Calculated properties

Compound	Symmetry	Case	Method	Remark	Result	measured
O4ScTa	Pc, monoclinic	at p = 6 GPa	PBEsol	doubtful	m_h* (harmonic average over directions) 2.386 m_0	-
Br2ClCsPb	P4/mmm, tetragonal	-	HSE06	-	computed band gap 1.92 eV	Br2ClCsPb (phase not stated): band gap 2.57 eV (polycrystal)
FeNi2Pt3	P2/m, monoclinic	-1.6% equibiaxial strain in (001)	PBEsol	-	cell parameter a 7.608 angstrom; cell length b 2.635 angstrom; c 8.145 angstrom; calculated density 16.43 g/cm³; mean nearest-neighbor separation 2.583 angstrom; minimum first-shell distance around Pt 2.567 angstrom	-
BiInLa2O6	P-6m2, hexagonal	-	TPSS	-	m_h* (harmonic average over directions) 1.122 m_0	-
Ni3Pd	Cmmm, orthorhombic	(100) biaxial strain, ε_∥ = -3.6%, ε_⊥ = 0	MEAM (force field)	-	energy relative to the unstrained structure 48.64 meV per atom; average of the two in-plane principal stresses (tension taken as positive) -19.68 GPa	-
CaO4S	F-43m, cubic	-	PBE	without LO-TO splitting	highest optical phonon frequency at Γ 1075 cm⁻¹	CaO4S (Cmcm): highest zone-centre phonon 1160 cm⁻¹ (Raman)
CdClSbSn	Amm2, orthorhombic	-	LDA	doubtful: it includes the strain energy of another functional's geometry	E_f -0.30 eV/atom	-
CuGa2InO4	P-6m2, hexagonal	-	MACE-MPA-0 (machine-learned potential)	-	Hill-averaged shear modulus G_H 55.44 GPa; isotropic Young's modulus in the Voigt–Reuss–Hill (VRH) scheme 145.1 GPa; C11 217.1 GPa; C12 87.69 GPa; C13 53.88 GPa; C33 319.2 GPa	-
AgCl2Cu	P4/mmm, tetragonal	-	rev-vdW-DF2	-	average volume per atom 19.0 Å³/atom	-
GeO4Zr	R-3m, rhombohedral	lattice fixed to that of HfZrO4	PBE	-	m_e* 0.39 m_0	-
ordered Sc0.6Ga0.4N	I4/mmm, tetragonal	-	PBE	-	average volume per atom 10.9 Å³/atom	-
Ni9Sn2Sb	I4/mmm	+3% uniaxial strain along [100]	SevenNet-l3i5 (machine-learned potential)	-	average volume per atom 13.0 Å³/atom	-
GeSi3Ti3Zr	Pm, monoclinic	+1.2% equibiaxial strain in (001)	r2SCAN	-	cell parameter a 5.184 angstrom; cell length b 3.700 angstrom; c 7.172 angstrom; calculated density 5.068 g/cm³; mean nearest-neighbor separation 2.539 angstrom; minimum first-shell distance around Ti 2.567 angstrom	-
ordered W0.5Mo0.5O2	P-6m2, hexagonal	-	LDA	doubtful: it includes the strain energy of another functional's geometry	E_f -2.30 eV/atom	-
BiF6Na	R-3, rhombohedral	-	LDA	doubtful: it relaxed to a cell whose proportions differ from the given one's by over 8%	E_f -2.40 eV/atom	-
CaAl2S4	Fd-3m	-	r2SCAN	without LO-TO splitting	highest optical phonon frequency at Γ 400 cm⁻¹	-
GeS	-	two-dimensional crystal	CHGNet 0.3.0 (machine-learned potential)	doubtful: it relaxed to a cell whose proportions differ from the given one's by over 8%	mean 2D Young's modulus 10.25 N/m	-
CoSi2V	Pmmm, orthorhombic	-	PBEsol	-	DOS near E_F (about ±0.2 eV) 0.833 states/eV per atom; ⟨v_F⟩ 2.097 10⁵ m/s	-
zinc-blende InSb	-	+2% strain applied along the [110] axis	WC	-	energy relative to the unstrained structure 1.991 meV per atom; stress along the uniaxial loading direction (positive for tension) 1.090 GPa	-
LuO3V	Pm-3m, cubic	-	PBEsol	-	calculated density 8.607 g/cm³; mean nearest-neighbor separation 2.032 angstrom; cell parameter a 3.753 angstrom; average distance from the Lu site to its 12 nearest neighbors 2.654 angstrom	-
MoS3Se3W2	-	two-dimensional crystal, uniaxial ΔL/L_0 = +2.4% along the in-plane direction orthogonal to a shortest lattice vector	GFN1-xTB (tight binding)	-	energy relative to the unstrained structure 5.096 meV per atom; uniaxial stress as force per unit width (positive for tension) 2.161 N/m	-
ordered Sc0.5Ga0.5N	P3m1, trigonal	lattice fixed to that of InGaN2	HSE06	-	computed band gap 2.79 eV	-
NbO4V	Cmmm, orthorhombic	-	PBEsol	-	average volume per atom 10.8 Å³/atom	-
Ti2TaCo3	Cm	-2.4% uniaxial strain along [001], other dimensions held	r2SCAN	-	computed band gap 0.00 eV	-